Computed values

compound	symmetry	system	theory	remark	result	expt.
Al2SSe2	I41md	on the lattice of Ga2SSe2	TASK	-	calculated min. direct gap 4.129 eV	-
Cd4ZnS4Se	R3m	+3.6% biaxial strain in the (0001) plane	rev-vdW-DF2	-	calculated min. direct gap 0.685 eV	-
Cd2STe	Pmn21	at 1.5 GPa	B3PW91	-	calculated min. direct gap 1.590 eV	-
silver aluminum oxide	Pna21	-1.2% biaxial strain in the (001) plane	HSE06 hybrid DFT	-	calculated min. direct gap 2.641 eV	-
In2Al3P5	R3m	on the lattice of In2Al3As5	TASK	-	calculated min. direct gap 2.442 eV	-
B4PSb3	R3m	-	DFT (PBEsol)	-	calculated min. direct gap 0.766 eV	-
2H-aluminium nitride	-	+2.25% shear strain between [0001] and [1-100]	GLLB-SC	-	calculated min. direct gap 6.512 eV	unstrained AlN (wurtzite, P63mc): band gap 6.23 eV
Na4TlI5	Immm	-	r2SCAN+D4	-	calculated min. direct gap 3.521 eV	-
antifluorite dirubidium oxide	-	-	GLLB-SC	-	calculated min. direct gap 5.582 eV	-
As4Se3Te3	Cm	-2% biaxial strain in the (100) plane	HSE06+D3(BJ)	-	calculated min. direct gap 0.867 eV	-
TlSiS3	P-31m	+1% biaxial strain in the (0001) plane	HSE06+D3(BJ)	-	calculated min. direct gap 1.737 eV; total energy per atom referenced to zero strain 1.938 meV atom⁻¹; direction-averaged in-plane stress σ_ip (positive for tension) 1.433 GPa	-
HfZrO4	P-421m	-	HSE06 hybrid DFT	-	calculated min. direct gap 5.436 eV	-
barium gallate	P6322	-	HSE06 hybrid DFT	-	calculated min. direct gap 4.798 eV	-
NbNiAl	F-43m	-	r2SCAN meta-GGA	doubtful: the gap is so narrow that the bands may be crossed or inverted	calculated min. direct gap 0.111 eV	-
β-gallia	C2/m	-	HSE06 hybrid DFT	-	calculated min. direct gap 4.217 eV	smallest direct gap 4.9 eV (β, ARPES)
InGa5P5Sb	P3m1	on the lattice of InGa5As5Sb	HISS	-	calculated min. direct gap 0.507 eV	-
MgZn2O3	I4/mmm	+0.8% biaxial strain in the (001) plane	B1WC	-	calculated min. direct gap 4.090 eV	MgZn2O3 (alloy, P63mc): band gap 3.99 eV (film, optical transmission)
BiSeBr	P21/m	-	LDA (VWN)	-	calculated min. direct gap 1.467 eV	BiSeBr (Pnma): smallest direct gap 1.54 eV (film, room-temperature photoluminescence peak)
α-trimagnesium diantimonide	-	+1% uniaxial strain along [0001]	DFT-LDA	doubtful: the gap is so narrow that the bands may be crossed or inverted	calculated min. direct gap 1.110 eV	-
Bi3O4Cl	P4/mmm	on the lattice of Bi3O4Br	BEEF-vdW	-	calculated min. direct gap 1.736 eV	-
Ba3MgO4	Pmmm	-	HSE06 hybrid DFT	-	calculated min. direct gap 3.043 eV	-
Ge3Si3C2	Pmm2	-	HSE06 hybrid DFT	-	calculated min. direct gap 0.421 eV	-
monoclinic nitrogen(IV) oxide	-	at 2 GPa	DD-RSH-CAM	-	calculated min. direct gap 6.870 eV	-
ScInAl2N4	P-4m2	-	vdW-DF-cx	-	calculated min. direct gap 2.108 eV	-
Sr2Se3	I41md	on the lattice of Ba2Se3	DFT (PBEsol)	-	calculated min. direct gap 0.477 eV	-
zinc silicon nitride	R3m	on the lattice of ZnGeN2	PBEsol0	-	calculated min. direct gap 2.241 eV	-
MgCu2SiS4	Pmn21	-1.2% biaxial strain in the (010) plane	DFT (PBEsol)	-	calculated min. direct gap 1.800 eV	unstrained MgCu2SiS4 (orthorhombic, Pmn21): band gap 3.2 eV
LaHSe2	P21/m	-	DFT (PBEsol)	-	calculated min. direct gap 1.850 eV	-
Sr6Ca2N4Se	R3m	+1.6% biaxial strain in the (0001) plane	DFT-LDA	-	calculated min. direct gap 0.350 eV	-
Tl2CdF4	I4/mmm	on the lattice of Tl2ZnF4	HSE06 hybrid DFT	-	calculated min. direct gap 4.606 eV	-
ScAlCl6	C2	on the lattice of YAlCl6	DD-r2SCANH+SOC	-	calculated min. direct gap 7.025 eV	-
CaGa2Se2Te2	Cccm	-	HISS	-	calculated min. direct gap 2.218 eV; directional harmonic mean hole mass ⟨1/m_h*⟩⁻¹ 0.513 m_0	-